DFT results

With r2SCAN, we obtain for CuPdPt (No. 156) a bulk modulus of 207 GPa.
Calculations on Bi2MgO6Ti (No. 146) with r2SCAN yield a bulk modulus of 99 GPa.
With r2SCAN, we obtain for LiPbF3 (Pm-3m) a bulk modulus of 92 GPa.
With r2SCAN, we obtain for Nb3Os2CuSn3 (Imm2) a bulk modulus of 161 GPa.
Calculations on Os2TiSi (Fm-3m) with r2SCAN yield a bulk modulus of 299 GPa.
Calculations on MgS2Sr (No. 166) with r2SCAN yield a bulk modulus of 63 GPa.
Calculations on FNTh (No. 166) with r2SCAN yield a bulk modulus of 147 GPa.
With r2SCAN, we obtain for NdSeF (P4/nmm) a bulk modulus of 95 GPa.
With r2SCAN, we obtain for La3CuTiS7 (P63) a bulk modulus of 64 GPa.
Calculations on Al3BO6 (No. 4) with r2SCAN yield a bulk modulus of 228 GPa.
With r2SCAN, we obtain for Ba2O6TaY (No. 225) a bulk modulus of 151 GPa. Experimentally, it has a bulk modulus of 157 GPa (powder, synchrotron X-ray diffraction in a diamond anvil cell).
Calculations on MgN6TiW3 (No. 182) with r2SCAN yield a bulk modulus of 283 GPa.
Calculations on Hf2MgN4Zr (No. 139) with r2SCAN yield a bulk modulus of 251 GPa.
With r2SCAN, we obtain for N2NaRe (No. 194) a bulk modulus of 196 GPa.
Calculations on AlCuGe (No. 166) with r2SCAN yield a bulk modulus of 100 GPa.
Calculations on Ba2PtTiO6 (Fm-3m) with r2SCAN yield a bulk modulus of 180 GPa.
Calculations on GaLiN4Si2 (No. 82) with r2SCAN yield a bulk modulus of 198 GPa.
Calculations on N2STh2 (No. 164) with r2SCAN yield a bulk modulus of 130 GPa.
Calculations on IrPS (No. 198) with r2SCAN yield a bulk modulus of 204 GPa.
With r2SCAN, we obtain for PbLa2F2 (P-3m1) a bulk modulus of 57 GPa.
Calculations on CaDy2S6Th (No. 11) with r2SCAN yield a bulk modulus of 78 GPa.
With r2SCAN, we obtain for FOSc (No. 29) a bulk modulus of 148 GPa.
With r2SCAN, we obtain for MgO2Ti (No. 194) a bulk modulus of 209 GPa.
Calculations on O7Si2Sr2Zn (No. 113) with r2SCAN yield a bulk modulus of 98 GPa.